DFT (r2SCAN) predicts that Sc4CoAs (space group Pnma) has a bulk modulus of 85 GPa. DFT (r2SCAN) predicts that orthorhombic CrB has a shear modulus of 240 GPa and a Young's modulus of 562 GPa. DFT (r2SCAN) gives Ir2In5 (space group C2/c) a formation energy of -0.26 eV per atom. DFT (r2SCAN) predicts that LiTiNbO5 (space group Pnma) has a formation energy of -2.97 eV per atom. DFT (r2SCAN) predicts that perovskite KZnF3 has a shear modulus of 40 GPa and a Young's modulus of 103 GPa. Experiment gives KZnF3 (Pm-3m) a shear modulus of 39.2 GPa (Voigt average of measured elastic constants). r2SCAN+rVV10 predicts that PbNi7C32O32 (space group P1) has a formation energy of -0.58 eV per atom. RPA, on RPBE's structures gives the (001) surface of NdIr2Al2 (space group P4/nmm) an adsorption energy of H in the RPA of -0.44 eV. DFT (r2SCAN) predicts that interstitial Al in Re2RhPt8 (space group C2/m) has a voltage for one added Al atom of -0.51 V, a volume that one added Al atom takes up of 24.0 Å³ and a change of the cell's net moment with one Al atom added of 0.00 μB. DFT (r2SCAN) gives InGa12Al3N16 (space group I-43m) a formation energy of -0.78 eV per atom. r2SCAN+rVV10 predicts that the (10-12) surface of Ge3TeSe2 (space group P3m1) has a surface energy of 0.35 J/m². DFT (r2SCAN) predicts that the Cr4Al(121) surface (space group I4/m) has an adsorption energy of H by r2SCAN of -0.91 eV, an adsorption energy of OH by r2SCAN of -1.766 eV and an adsorption energy of H less that of OH by r2SCAN of 0.85 eV. DFT (r2SCAN) gives antiperovskite Yb3PbO a bulk modulus of 66 GPa. DFT (r2SCAN) gives the α-Hf(11-23) surface a surface energy of 2.20 J/m². DFT (r2SCAN) predicts that Sc4Ag3In (space group R-3m) has a bulk modulus of 85 GPa. DFT (r2SCAN) predicts that interstitial Al in ScHf5N6 (space group C2/m) (remark: with one N atom pushed out of its site) has a voltage for one added Al atom of -2.98 V and a volume that one added Al atom takes up of 24.4 Å³. DFT (r2SCAN) gives Sr3CaIr2O9 (space group P21/c) a formation energy of -2.19 eV per atom. r2SCAN+rVV10 gives a neutral In vacancy in InGeTe (space group R-3m) a change of the net moment by a vacancy of 0.00 μB. DFT (r2SCAN) predicts that the ζ-Nb2O5(100) surface has a surface energy of 0.94 J/m². DFT (r2SCAN) gives the ordered Sc0.125Ga0.875N(023) surface (space group Cm) a surface energy of 1.79 J/m². DFT (r2SCAN) gives the Hf3Si(211) surface (space group P42/n) a work function of 4.14 eV. DFT (r2SCAN) gives the ordered Sn0.5Ge0.5O2(100) surface (space group P-421m) a surface energy of 1.24 J/m². DFT (r2SCAN) predicts that nickeline (NiAs) has a formation energy of -0.29 eV per atom. As measured, NiAs (P63/mmc) has a formation enthalpy of -72 kJ/mol (hexagonal, 298 K). r2SCAN+rVV10 gives the Ca3Al2O6(10-11) surface (space group R3) a surface energy of 1.34 J/m². DFT (r2SCAN) predicts that the Hf5Tl2C3(01-15) surface (space group R-3m) has a surface energy of 2.03 J/m².